DFT results

According to r²SCAN, YAu2Si2 in I4/mmm has an a of 4.245 Å, a lattice parameter c of 10.19 Å, a ρ of 9.746 g/cm3 and an average nearest-neighbour interatomic distance of 2.576 Å. As measured, it has a = 4.23, c = 10.18 Å (ThCr2Si2 type, X-ray powder diffraction).
At the r²SCAN level, tetragonal Fe₂Hf₃Ni in P4/mmm, No. 123 shows an a of 3.110 Å, a lattice parameter c of 9.558 Å, a ρ of 12.68 g/cm3, an average nearest-neighbour interatomic distance of 2.711 Å, a shortest Fe–neighbor distance in the first coordination shell of 2.705 Å and a distance from Fe to its farthest first-shell neighbor of 2.708 Å.
At the r²SCAN level, trigonal AlC₂W in P3m1, No. 156 shows an a of 3.307 Å, a lattice parameter c of 5.322 Å, a ρ of 7.739 g/cm3 and an average nearest-neighbour interatomic distance of 1.974 Å.
At the r²SCAN level, tetragonal CaCo₂Si₂ in I4/mmm, No. 139 (+1% uniaxial strain along [110]) shows an a of 3.883 Å, a lattice parameter c of 9.847 Å, a ρ of 4.789 g/cm3, an average nearest-neighbour interatomic distance of 2.409 Å, a shortest Co–neighbor distance in the first coordination shell of 2.254 Å and a distance from Co to its farthest first-shell neighbor of 2.254 Å. When unstrained CaCo2Si2 (I4/mmm) is measured, a = 3.916, c = 9.918 Å (X-ray diffraction).
At the r²SCAN level, AgAu2TeSe3I in Cm (+1.5% uniaxial strain along [001]) shows an a of 9.882 Å, a lattice parameter b of 8.414 Å, a lattice parameter c of 5.719 Å, a ρ of 7.020 g/cm3, an average nearest-neighbour interatomic distance of 2.555 Å and a shortest Au–neighbor distance in the first coordination shell of 2.461 Å.
According to r²SCAN, tetragonal Al₂Se₅ in I4/m, No. 87 has an a of 7.428 Å, a lattice parameter c of 6.403 Å, a ρ of 4.220 g/cm3, an average nearest-neighbour interatomic distance of 2.453 Å, a shortest Se–neighbor distance in the first coordination shell of 2.416 Å and a distance from Se to its farthest first-shell neighbor of 2.675 Å.
At the r²SCAN level, tetragonal CoFeGe₂Sc in I4̄m2, No. 119 shows an a of 3.886 Å, a lattice parameter c of 9.712 Å, a ρ of 6.907 g/cm3, an average nearest-neighbour interatomic distance of 2.426 Å, a shortest Co–neighbor distance in the first coordination shell of 2.280 Å and a distance from Co to its farthest first-shell neighbor of 2.280 Å.
At the r²SCAN level, zinc-blende GaN in F-43m (at 12 GPa) shows an a of 4.425 Å, a ρ of 6.417 g/cm3, an average nearest-neighbour interatomic distance of 1.916 Å, a shortest N–neighbor distance in the first coordination shell of 1.916 Å, a distance from N to its farthest first-shell neighbor of 1.916 Å and a volumetric strain of -5.291 %. Measurements on GaN (cubic, F-43m) at ambient pressure find a = 4.52 Å (300 K). Measurements on GaN (zincblende, F-43m) at ambient pressure find a density of 6.095 g/cm³.
At the r²SCAN level, tetragonal CuPdZn₂ in P4/mmm, No. 123 shows an a of 3.923 Å, a lattice parameter c of 3.455 Å, a ρ of 9.393 g/cm3 and an average nearest-neighbour interatomic distance of 2.614 Å.
At the r²SCAN level, monoclinic B₃V in C2/m, No. 12 shows an a of 7.588 Å, a lattice parameter b of 2.941 Å, a lattice parameter c of 5.890 Å, a ρ of 4.492 g/cm3, an average nearest-neighbour interatomic distance of 1.843 Å and a β (conventional cell) of 110.3 °.
At the PBEsol level, triclinic AgF₆Pb in P1̄, No. 2 (remark: doubtful) shows an a of 5.538 Å and a lattice parameter b of 5.629 Å.
At the r²SCAN level, monoclinic HgNaTe in C2/m, No. 12 (remark: doubtful: two programs disagree under PBEsol) shows an a of 8.014 Å.
According to r²SCAN, hexagonal SZn has an a of 3.806 Å, a lattice parameter c of 6.246 Å, a ρ of 4.130 g/cm3, an average nearest-neighbour interatomic distance of 2.334 Å and an average nearest-neighbor distance around S (CN = 4) of 2.335 Å. Measurements on it find a = 3.82, c = 6.26 Å (wurtzite, 300 K) and a density of 4.09 g/cm³ (wurtzite 2H, X-ray density).
At the PBEsol level, tetragonal FeMn₄ in I4/m, No. 87 (at 4 GPa) shows an a of 5.513 Å, a lattice parameter c of 3.411 Å, a ρ of 8.827 g/cm3, an average nearest-neighbour interatomic distance of 2.414 Å, a shortest Mn–neighbor distance in the first coordination shell of 2.407 Å and a distance from Mn to its farthest first-shell neighbor of 2.489 Å.
According to r²SCAN, rhombohedral Al₃GaO₈Zn₂ in R3̄m, No. 166 has an a of 5.736 Å, a lattice parameter c of 14.21 Å, a ρ of 5.037 g/cm3, an average nearest-neighbour interatomic distance of 1.925 Å, a shortest Zn–neighbor distance in the first coordination shell of 1.952 Å and a distance from Zn to its farthest first-shell neighbor of 1.962 Å.
At the HSE06 level, trigonal LiNaS₄Ta₂ in P3̄m1, No. 164 (-0.5% biaxial strain in the (0001) plane) shows an a of 3.336 Å, a lattice parameter c of 13.60 Å, a ρ of 6.590 g/cm3, an average nearest-neighbour interatomic distance of 2.527 Å, a shortest Na–neighbor distance in the first coordination shell of 2.788 Å and a distance from Na to its farthest first-shell neighbor of 2.788 Å.